Calculated properties

## alpha-tin monoxide in P4/nmm, no. 129, gap: G0W0, wavelength: 248, period: 100, width: 30, height: 150
Meep, on r²SCAN with the gap of G₀W₀@r²SCAN results
WGP extinction ratio at 248 nm: 42.7 dB
pass-axis transmittance of the wire grid at 248 nm: 43 %

## Ta9W in Cmmm
phonons alone in PBEsol, at 300 K results
electron MFP at room temperature: 3.8 nm

## ScZrNb4Cu3 in P4/nmm
r2SCAN results
intrinsic resistivity at 300 K: 52 uOhm cm

## NTaW in P4/nmm, no. 129
Eliashberg theory (on r²SCAN's linear response, with PBEsol's spin-orbit correction) results
r2SCAN superconducting coherence length in the clean limit, including any spin-orbit correction: 1580 nm
λ⟨ω²⟩ (r2SCAN, with any SOC correction): 366 meV²
α²F-weighted log-average phonon energy from r2SCAN, including any correction for SOC: 20.8 meV

## As2CsInSb2 in C2, no. 5
r2SCAN results
volume: 37 Å3/atom

## KSb2Se4 in P-1, no. 2
r²SCAN's bands fitted to HSE06's (with spin-orbit coupling) results
band gap used in the calculation (HSE06 with spin-orbit coupling): 1.59 eV

## lithium peroxide in P42/mnm, no. 136
HSE06 results
calculated band gap: 5.4 eV
experiment: Li2O2 (P63/mmc): optical gap 3.0 eV (powder, 295 K, UV/Vis diffuse reflectance)

## Au6LiMn in Fm-3m, no. 225, double counting: fixed, bands: r2scan, kelvin: 600
r²SCAN+DMFT at 600 K with a fixed double counting results
remark: with mostly assumed scattering
paramagnetic-state power factor at 600 K from dynamical mean-field theory: 25.8 μW/(cm K²)
κ_el (DMFT, PM phase, T = 600 K): 30.5 W/(m·K)

## RbKZrTe3 in C2/m
r²SCAN+rVV10 results
magnetic moment: 0.0 μB/atom

## NaTlSe in P3m1
r²SCAN+rVV10 results
ΔH_f: -0.8 eV per atom

## Hg2GeSe4 in I-42m
r2SCAN results
high-frequency dielectric constant ε_∞ (r2SCAN): 8.41

## NaNbO3 in R3c
r²SCAN+rVV10 results
density ρ: 4.60 g cm⁻³
formation energy ΔE_cp relative to the most competing phases: -51 meV/atom
E_coh per atom: 6.07 eV per atom
experiment: NaNbO3 (natroniobite): density 4.4 g/cm³ (natural mineral)